{"compound": "RbMoO3F", "space_group": "P2", "method": "DFT (r2SCAN)", "ΔHf [eV/atom]": -2.43}
{"compound": "antimony(III) fluoride (SbF3)", "space_group": "R-3, #148", "method": "r²SCAN+D4", "ΔHf [eV/atom]": -2.46, "lab value": "SbF3 (orthorhombic, Ama2): formation enthalpy = -915.5 kJ/mol (298 K)"}
{"compound": "MnGe3Te4", "space_group": "R3m, #160", "method": "r²SCAN+rVV10", "ΔHf [eV/atom]": -0.15}
{"compound": "LaY2IrI3", "space_group": "P21/m, #11", "method": "r²SCAN+rVV10", "ΔHf [eV/atom]": -1.35}
{"compound": "Hg3W7As2S12", "space_group": "P-6, #174", "method": "hybrid DFT (HSE06)", "ΔHf [eV/atom]": -0.66}
{"compound": "rhombohedral CsGeCl3", "space_group": "R3m", "method": "hybrid DFT (HSE06)", "ΔHf [eV/atom]": -1.42}
{"compound": "Li2BiCo3O8", "space_group": "R-3m, #166", "method": "r²SCAN+U", "ΔHf [eV/atom]": -1.43}
{"compound": "CsCl-type MgRh", "space_group": "Pm-3m, #221", "method": "DFT (r2SCAN)", "ΔHf [eV/atom]": -0.47}
{"compound": "BiB3S6", "space_group": "P-6c2, #188", "method": "r²SCAN+rVV10", "ΔHf [eV/atom]": -0.44}
{"compound": "cubic barium chloride", "space_group": "Fm-3m, #225", "method": "r²SCAN+rVV10", "ΔHf [eV/atom]": -3.01, "lab value": "BaCl2 (Pnma): formation enthalpy = -858.5 kJ/mol (298 K, experimental value from the JANAF tables)"}
{"compound": "HBO2", "space_group": "P212121", "method": "DFT (r2SCAN)", "ΔHf [eV/atom]": -1.98, "lab value": "HBO2 (III, orthorhombic, Pnma): formation enthalpy = -188.5 kcal/mol (single crystal, 298 K, solution calorimetry)"}
{"compound": "NaSb3F10", "space_group": "P63, #173", "method": "DFT (r2SCAN)", "ΔHf [eV/atom]": -2.59}
{"compound": "LaAuAl4Si2", "space_group": "R-3m", "method": "DFT (r2SCAN)", "ΔHf [eV/atom]": -0.48}
{"compound": "LiMgCd3P3", "space_group": "Cm, #8", "method": "r²SCANh", "ΔHf [eV/atom]": -0.46}
{"compound": "TiMnAl2", "space_group": "P4/mmm, #123", "method": "DFT (r2SCAN)", "ΔHf [eV/atom]": -0.37}
{"compound": "yttrium carbodiimide (Y2(CN2)3)", "space_group": "C2/m, #12", "method": "rev-vdW-DF2", "ΔHf [eV/atom]": -0.89}
{"compound": "cuprous mercuric iodide (Cu2HgI4)", "space_group": "I-4, #82", "method": "hybrid DFT (HSE06)", "ΔHf [eV/atom]": -0.40}
{"compound": "Li2CaSi", "space_group": "Fm-3m, #225", "method": "DFT (r2SCAN)", "ΔHf [eV/atom]": -0.37}
{"compound": "HfGeS", "space_group": "P4/nmm", "method": "r²SCAN+rVV10", "ΔHf [eV/atom]": -1.23}
{"compound": "Na5Ir2HF12", "space_group": "P1, #1", "method": "DFT (r2SCAN)", "ΔHf [eV/atom]": -2.30}
{"compound": "LiAgCrO4", "space_group": "R3, #146", "method": "r²SCAN+rVV10", "ΔHf [eV/atom]": -1.64}
{"compound": "CaSi(BO3)2", "space_group": "R-3, #148", "method": "DFT (r2SCAN)", "ΔHf [eV/atom]": -2.90}
{"compound": "YVO4", "space_group": "I41/amd", "method": "DFT (r2SCAN)", "ΔHf [eV/atom]": -3.30}
{"compound": "SrLaPt2Sb2", "space_group": "P63/mmc, #194", "method": "DFT (r2SCAN)", "ΔHf [eV/atom]": -1.21}